Simulation summary

C₁₀H₂₂MnN₄O₁₆P₄ in P1̄
functional: PBEsol+DMFT
largest long-lived d-shell local moment in the paramagnetic state: 4.865 Bohr magnetons
maximum equal-time d-shell moment: 4.879 Bohr magnetons

Li2YScTe4 in P-1
functional: SevenNet-l3i5 (machine-learned potential)
V/N: 27.3 Å³ per atom

BaPbAu2As2 in P-3m1, on the lattice of BaCaAu2As2
functional: PBEsol
D(E) averaged from about 0.2 eV below to about 0.2 eV above EF: 0.129 states/eV per atom

urea phase I (CH₄N₂O), under 2 GPa
functional: rVV10
V/N: 8.2 Å³ per atom
expt.: CH4N2O (P-421m) at ambient pressure: volume = 9.11 Å³/atom (293 K, diffraction)

ordered Cd₀.₂₅Mg₀.₇₅S₀.₅Te₀.₅ in R3m
functional: SevenNet-0 (machine-learned potential)
V/N: 28.8 Å³ per atom

rhombohedral boron subnitride B₁₃N₂
functional: r2SCAN-L
V/N: 7.2 Å³ per atom
expt.: volume = 7.00 Å³/atom (297 K, diffraction)

Ti₂AlO in P6₃/mmc
functional: r2SCAN
K0: 167 GPa

C₂₀H₈N₂S₄ in P2₁, under 1.5 GPa
functional: optPBE-vdW
V/N: 11.2 Å³ per atom
expt.: C20H8N2S4 (P21) at ambient pressure: volume = 12.16 Å³/atom (298 K, diffraction)